{"formula": "NaLiZn2N2", "sg": "R-3m, #166", "xc": "r2SCAN meta-GGA", "volume [Å³/atom]": 13.0}
{"formula": "LaCoN", "sg": "P63/mmc", "xc": "r2SCAN meta-GGA", "volume [Å³/atom]": 19.8}
{"formula": "KNaNb2O4", "sg": "R-3m, #166", "xc": "r²SCAN+rVV10", "volume [Å³/atom]": 11.7}
{"formula": "cubic arsenic trioxide", "lab value": "volume 16.98 Å³/atom (diffraction)", "xc": "r²SCAN+rVV10", "volume [Å³/atom]": 16.3}
{"formula": "RbPt2Br5", "sg": "C2/c, #15", "xc": "r²SCAN+rVV10", "volume [Å³/atom]": 29.4}
{"formula": "Rb2InGaF6", "sg": "Fm-3m", "xc": "r2SCAN meta-GGA", "volume [Å³/atom]": 17.9}
{"formula": "BaHgTe2", "sg": "R-3m, #166", "xc": "r²SCAN+rVV10", "volume [Å³/atom]": 52.5}
{"formula": "potassium peroxide", "sg": "Cmce, #64", "lab value": "volume 19.10 Å³/atom (diffraction)", "xc": "HSE06 hybrid DFT", "volume [Å³/atom]": 19.1}
{"formula": "Cs7FeO2", "sg": "P3, #143", "xc": "r2SCAN meta-GGA", "volume [Å³/atom]": 83.1}
{"formula": "VClF2", "sg": "I4_1/amd, #141", "xc": "r2SCAN meta-GGA", "volume [Å³/atom]": 19.5}
{"formula": "LiHo(CN2)2", "sg": "C2/m", "xc": "r²SCAN+rVV10", "volume [Å³/atom]": 12.4}
{"formula": "Mn7Ge2", "sg": "P-3m1, #164", "xc": "DFT (PBE)", "volume [Å³/atom]": 11.7}
{"formula": "MnFeAs", "sg": "P4/nmm, #129", "lab value": "volume 14.00 Å³/atom (diffraction)", "xc": "DFT (PBE)", "volume [Å³/atom]": 13.5}
{"formula": "Ca16Pd3SnO24", "sg": "P2/m", "xc": "r2SCAN meta-GGA", "volume [Å³/atom]": 13.8}
{"formula": "RhSbS4", "sg": "I4_1md, #109", "xc": "r2SCAN meta-GGA", "volume [Å³/atom]": 20.3}
{"formula": "ThMn4As4", "sg": "P2/m, #10", "xc": "r2SCAN meta-GGA", "volume [Å³/atom]": 23.6}
{"formula": "CrMnPt2", "sg": "I4/mmm, #139", "xc": "DFT (PBE)", "volume [Å³/atom]": 14.4}
{"formula": "magnesium pyrovanadate", "sg": "C2/m, #12", "lab value": "Mg2V2O7 (P-1): volume 12.13 Å³/atom (diffraction)", "xc": "r2SCAN meta-GGA", "volume [Å³/atom]": 12.0}
{"formula": "VFeSb", "sg": "P6_3/mmc, #194", "xc": "DFT (PBEsol)", "volume [Å³/atom]": 14.2}
{"formula": "Hf2ZrO6", "sg": "P4_2/mnm, #136", "xc": "DFT (PBE)", "volume [Å³/atom]": 12.9}
{"formula": "Mn2Ni2P2O", "sg": "I4/mmm, #139", "xc": "r²SCAN+rVV10", "volume [Å³/atom]": 12.0}
{"formula": "kesterite-type CZTS", "lab value": "volume 20.02 Å³/atom (293 K, diffraction)", "xc": "HSE06 hybrid DFT", "volume [Å³/atom]": 20.2}
{"formula": "wurtzite ZnS", "sg": "P63mc", "lab value": "volume 19.81 Å³/atom (diffraction)", "xc": "r2SCAN meta-GGA", "volume [Å³/atom]": 19.6}
{"formula": "CrTa2O6", "sg": "Immm, #71", "lab value": "CrTa2O6 (P21/c): volume 11.64 Å³/atom (diffraction)", "xc": "DFT (PBE)", "volume [Å³/atom]": 12.4}